Computed values

| compound | space group | system | experiment | method | remark | result |
|---|---|---|---|---|---|---|
| HgBa₂CuO₄ | P4/mmm, #123 | +3% biaxial strain in the (001) plane | unstrained HgBa2CuO4 (P4/mmm): a = 3.89 Å (oxygen excess, O4+z) | LDA | - | lattice constant a 3.916 Å; unit-cell edge length c 9.199 Å; mass density 7.094 g/cm^3; mean nearest-neighbour distance 2.136 Å; shortest bond length from O to its first coordination sphere 1.957 Å; lattice strain perpendicular to the (001) planes -2.312 % |
| ordered W₀.₂₅Mo₀.₇₅N | P6̄m2, #187 | +1.5% biaxial strain in the (0001) plane | - | PBE | - | lattice constant a 2.904 Å; unit-cell edge length c 11.36 Å; mass density 10.56 g/cm^3; mean nearest-neighbour distance 2.170 Å; shortest bond length from N to its first coordination sphere 2.147 Å; maximum first-shell N–neighbour separation r_max 2.268 Å |
| ZrTiN2 | P-6m2 | - | - | PBE | - | lattice constant a 3.078 Å; unit-cell edge length c 5.310 Å; mass density 6.369 g/cm^3; mean nearest-neighbour distance 2.199 Å |
| NbMoSe4 | Cm | - | - | r2SCAN+rVV10 | - | lattice constant a 12.89 Å; unit-cell edge length b 3.394 Å; unit-cell edge length c 5.882 Å; mass density 6.591 g/cm^3; mean nearest-neighbour distance 2.548 Å; lattice parameter β (conventional cell) 98.83 ° |
| Ca5CdO6 | Cm | -0.75% uniaxial strain along [100] | - | PBEsol | - | lattice constant a 11.58 Å; unit-cell edge length b 3.968 Å; unit-cell edge length c 8.273 Å; mass density 3.573 g/cm^3; mean nearest-neighbour distance 2.266 Å; shortest bond length from Ca to its first coordination sphere 2.259 Å |
| LiAuTe | Cmcm, #63 | - | - | PBEsol | doubtful | lattice constant a 4.697 Å; unit-cell edge length c 7.396 Å |
| BaAg₂S₂ | P3̄m1, #164 | - | a = 4.386, c = 7.194 Å (diffraction) | PBEsol | - | lattice constant a 4.300 Å; unit-cell edge length c 7.120 Å; mass density 6.076 g/cm^3; mean nearest-neighbour distance 2.708 Å |
| ordered W₀.₅Mo₀.₅Ge₀.₅Si₁.₅ | Amm2, #38 | -1.5% uniaxial strain along [001] | - | PBE | - | lattice constant a 4.615 Å; unit-cell edge length b 4.612 Å; unit-cell edge length c 7.849 Å; mass density 8.680 g/cm^3; mean nearest-neighbour distance 2.595 Å; shortest bond length from W to its first coordination sphere 2.609 Å |